Simulation summary

Crystal & Space group & Case & experimental value & Theory & Remark & Result \\
\hline
InGaSb2 & Cm & Te substituting for Sb (site 3 of 6), 16.7% Te & - & PBEsol & - & calculated gap between filled and empty levels 0.000 eV \\
MgCdSn₂O₆ & No. 26 & - & - & PBE & - & mean electron effective mass 0.20 m_e \\
ordered Mg₀.₅Cd₀.₅Se & No. 156 & - & - & PBE & - & lattice constant a 4.321 Å; lattice constant c 7.012 Å; density 4.315 g/cm³; mean distance to the nearest neighbour 2.622 Å; shortest distance between two atoms 2.603 Å \\
ScIn₂N₃ & No. 9 & - & - & PBE & - & mean electron effective mass 0.27 m_e \\
L10 NiCu & P4/mmm & (110) surface, 3.5 Å film & - & PBEsol & - & mean distance to the nearest neighbour 2.388 Å; distance between the film's outermost nuclei 1.764 Å; shortest distance between two atoms 2.345 Å \\
L10 AuAg(110) & No. 123 & 8.2 Å film & - & PBE & doubtful & shortest distance between two atoms 2.880 Å \\
ordered PbS₀.₈Se₀.₂ & No. 12 & - & - & revTPSS & doubtful & hole mass (harmonic mean over directions) 0.138 m_e \\
rock-salt LiCl & Fm-3m & (110) surface, 14.3 Å film & - & HSE06@PBE & - & ionization energy 7.72 eV \\
MoFe₂Al & No. 139 & - & - & r²SCAN & - & lattice constant a 4.206 Å; lattice constant c 5.857 Å \\
HfSi₂N₄ & No. 74 & - & - & PBEsol & - & calculated widest gap near the Fermi level 0.493 eV; calculated gap between filled and empty levels 0.493 eV \\
Cu₂SnBi & No. 187 & - & - & PBE+D3 & doubtful & mean Fermi velocity 8.416 10⁵ m/s \\
InAl₅As₆ & No. 1 & neutral Li at an interstitial site, 24-atom cell, from the pure elements & - & PET-OMat-S (machine-learned potential) & - & formation energy -0.11 eV \\
AlTaO₄ & No. 60 & - & volume = 10.06 Å³/atom (diffraction) & MACE-MPA-0+D3(BJ) (machine-learned potential) & - & volume 10.2 Å³/atom \\
W₂Mo₂S₅Se₃ & No. 156 & - & - & PBE+D3(BJ) & - & calculated widest gap near the Fermi level 0.653 eV; calculated gap between filled and empty levels 0.653 eV \\
B₃N₂P(112̄0) & No. 156 & 5.5 Å film & - & PBEsol & - & surface energy 0.12 J/m2 \\
W₃GeSi₅(010) & No. 42 & 6.8 Å film & - & LDA & - & work function 4.49 eV \\
Ag(112̄0) & No. 166 & 5.7 Å film & Ag (Fm-3m): mean surface energy = 1.13 J/m² (solid-vapor interface) & WC & doubtful: it includes the strain energy of another functional's geometry & surface energy 1.16 J/m2 \\
VReSe₄ & - & sheet & - & PBE & - & electron affinity 4.15 eV \\
chalcopyrite CdSnAs₂ & - & - & density = 5.72 g/cm³ (chalcopyrite), a = 6.093 Å & r²SCAN & - & density 5.569 g/cm³; mean distance to the nearest neighbour 2.634 Å; lattice constant a 6.146 Å; lattice constant c 12.03 Å; mean distance from As to its 4 nearest neighbours 2.643 Å \\
ordered Mg₀.₇₅Zn₀.₂₅O(110) & No. 123 & 6.3 Å film & - & PBEsol & - & surface energy 0.94 J/m2 \\
Ba2Si3Ge & Imm2 & (010) surface, 4.7 Å film & - & PBEsol & - & density of states within about 0.2 eV of the Fermi level 0.530 states/eV per atom \\
SrCaTi2O6 & I-42m & (100) surface, 5.5 Å film & - & r²SCAN & doubtful: it includes the strain energy of another functional's geometry & surface energy 0.97 J/m2 \\
ordered Ta₀.₅Nb₀.₅S₂ & No. 194 & As at the S position (next to 3 Ta), 4.17% As & - & PBE+D3(BJ) & - & density of states within about 0.4 eV of the Fermi level 0.560 states/eV per atom \\
Ge7Si & Amm2 & neutral Ge-on-Si antisite, 32-atom cell, Si-rich & - & PBE & - & formation energy -0.11 eV \\